First-principles data

- L12 SnPd3 in Pm-3m: PET-OMAD-S (machine-learned potential) Voigt–Reuss–Hill shear modulus 63.55 GPa, VRH Young's modulus 169.4 GPa, second-order elastic constant C11 235.3 GPa, second-order elastic constant C12 136.1 GPa, second-order elastic constant C44 75.03 GPa, Hill-averaged Poisson ratio 0.333
- La4PSe3 in Pm-3m: PET-OMAD-S (machine-learned potential) Voigt–Reuss–Hill shear modulus 21.52 GPa, VRH Young's modulus 58.96 GPa, max. Γ phonon freq. (computed cell) 182.4 cm-1, ΔE_mix vs. Fm-3m LaSe and Fm-3m LaP -49.65 meV/atom, Hill-averaged Poisson ratio 0.370, isotropic aggregate V_P 4.069 km s⁻¹
- CsCl-type AlCo, +2% uniaxial strain along [001]: DFT-r2SCAN cell volume per atom 11.3 Å^3/atom
- rock-salt CsF: DFT-PBEsol Voigt–Reuss–Hill shear modulus 10.96 GPa, VRH Young's modulus 28.83 GPa, second-order elastic constant C11 50.33 GPa, second-order elastic constant C12 13.80 GPa, second-order elastic constant C44 7.68 GPa, max. Γ phonon freq. (computed cell) 133.2 cm-1 [measured: shear modulus = 9.61 GPa (NaCl structure, polycrystal, 298 K, Voigt-Reuss-Hill average of single-crystal constants, from single-crystal elastic constants), Young's modulus = 25.41 GPa (NaCl structure, polycrystal, 298 K, Voigt-Reuss-Hill average of single-crystal constants, from single-crystal elastic constants), C11 = 50.8 GPa (300 K), C12 = 13.8 GPa (NaCl structure, single crystal, 298 K, adiabatic, ultrasonic), C44 = 7.03 GPa (NaCl structure, single crystal, 298 K, adiabatic, ultrasonic)]
- K3AuO in Pm-3m, -0.5% biaxial strain in the (001) plane: DFT-r2SCAN volumetric mass density 3.868 g/cm³, mean NN distance 2.820 Å, shortest K–neighbor distance in the first coordination shell 2.601 Å, longest K bond length in the first coordination shell 2.619 Å, strain perpendicular to the (001) plane 0.178 %
- KO3Cl phase II in R3m: PET-OMAD-S (machine-learned potential) cell volume per atom 16.9 Å^3/atom [measured: KO3Cl (P21/m): volume = 17.05 Å³/atom (diffraction)]
- rock-salt NaBr in Fm-3m, at 2 GPa: DFT-r2SCAN m_h* (harmonic average over directions) 0.934 mₑ
- B2PSb in R3m, -1.5% uniaxial strain along [0001]: PBE+D3(BJ) electron effective mass m* 0.31 mₑ
- β-BiKS2: DFT-PBE calculated band-gap energy 1.50 eV [measured: band gap = 1.55 eV (powder, diffuse reflectance)]
- B3N2As in I-4m2, -0.8% biaxial strain in the (001) plane: DFT-PBEsol compression modulus 267 GPa
- Mg2SiO4 in Fd-3m, -0.8% biaxial strain in the (001) plane: DFT-PBEsol volumetric mass density 3.584 g/cm³, mean NN distance 1.777 Å, shortest O–neighbor distance in the first coordination shell 1.669 Å, longest O bond length in the first coordination shell 1.669 Å, strain perpendicular to the (001) plane 0.556 % [measured: unstrained Mg2SiO4 (γ, ringwoodite, spinel, Fd-3m): density = 3.559 g/cm³ (298 K)]
- ZB InP, -2.25% uniaxial strain along [001]: DFT-PBEsol cell volume per atom 25.2 Å^3/atom [measured: unstrained InP (F-43m): volume = 25.27 Å³/atom (diffraction)]
- cubic double perovskite WMgPb2O6: DFT-PBEsol m_h* (harmonic average over directions) 0.455 mₑ
- fcc Cu, +1.5% biaxial strain in the (001) plane: DFT-r2SCAN calculated band-gap energy 0.00 eV [measured: unstrained Cu (Fm-3m): band gap = 0 eV (a metal, no gap)]
- ZnBeS2 in P3m1, +1% uniaxial strain along [0001]: DFT-PBEsol cell volume per atom 16.7 Å^3/atom
- ZnO in F-43m, +1% uniaxial strain along [001]: DFT-PBEsol Voigt–Reuss–Hill shear modulus 38.95 GPa, VRH Young's modulus 107.3 GPa, energy relative to the unstrained structure 0.153 meV/atom, Hill-averaged Poisson ratio 0.378, isotropic aggregate V_P 5.880 km s⁻¹ [measured: unstrained ZnO (P63mc): longitudinal speed of sound = 6350 m/s; unstrained ZnO (hexagonal, P63mc): Poisson's ratio = 0.358 (293 K, polycrystal average from single-crystal data); unstrained ZnO (wurtzite, P63mc): shear modulus = 44 GPa (ceramic), Young's modulus = 124 GPa (Voigt average from measured single-crystal stiffnesses)]
- BAlSb2 in R3m: DFT-PBEsol (remark: without LO-TO splitting) highest-frequency Γ mode without LO–TO splitting 548 cm-1
- CsCl-type ZrRu: DFT-PBEsol average DOS within approximately ±0.2 eV of the Fermi level 0.307 states/eV per atom, mean Fermi speed 6.948 10⁵ m/s, isotropically averaged Drude plasma energy 4.960 eV, direction-averaged ρλ 15.73 10⁻¹⁶ Ω m²
- w-InN, at 1.5 GPa: DFT-PBEsol cell volume per atom 15.2 Å^3/atom [measured: InN (P63mc) at ambient pressure: volume = 15.39 Å³/atom (diffraction)]
- BAs in P-6m2: r²SCAN+rVV10 cell volume per atom 18.5 Å^3/atom [measured: BAs (F-43m): volume = 13.63 Å³/atom (diffraction)]
- AlBaGeH in P3m1: DFT-PBEsol a-axis lattice constant 4.328 Å, c lattice constant 5.102 Å, volumetric mass density 4.773 g/cm³, mean NN distance 2.148 Å [measured: a = 4.345, c = 5.216 Å (300 K, diffraction)]
- O3-ScNaO2 in R-3m: DFT-PBEsol Voigt–Reuss–Hill shear modulus 75.35 GPa, VRH Young's modulus 184.3 GPa, second-order elastic constant C11 276.2 GPa, second-order elastic constant C12 70.13 GPa, second-order elastic constant C13 40.47 GPa
- B6P in R-3m, +2.4% biaxial strain in the (0001) plane, other dimensions held: DFT-PBEsol energy relative to the unstrained structure 15.56 meV/atom, mean biaxial stress (tension positive) 12.42 GPa
- rock-salt NaCl: DFT-PBEsol isotropic aggregate V_P 4.620 km s⁻¹, polycrystalline shear wave velocity 2.650 km s⁻¹, Debye temperature (elastic) 313.3 K [measured: longitudinal speed of sound = 4.539 km/s (rock salt, 295 K, Hill average of measured single-crystal constants, ultrasonic pulse), transverse speed of sound = 2.611 km/s (rock salt, 298 K, Hill average of measured single-crystal constants, ultrasonic pulse), Debye temperature = 281 K (representative value)]